How well do first-principles methods describe PbFCl-type CeOCl?

Band gap. Calculations give 0.00 eV with GGA-PBEsol, 0.00 eV with DFT-LDA, 0.00 eV with PBEsol+SOC, 2.89 eV with PBEsol+U and 0.81 eV with MS0. Experiment gives 3.05 eV (optical).

Lattice constant a. Calculations give 3.972 Å with GGA-PBEsol. In the lab it is 4.079 Å and 4.08 Å (PbFCl type).

Density. Calculations give 5.891 g/cm³ with GGA-PBEsol. Measurements give 5.5 g/cm³ (tetragonal).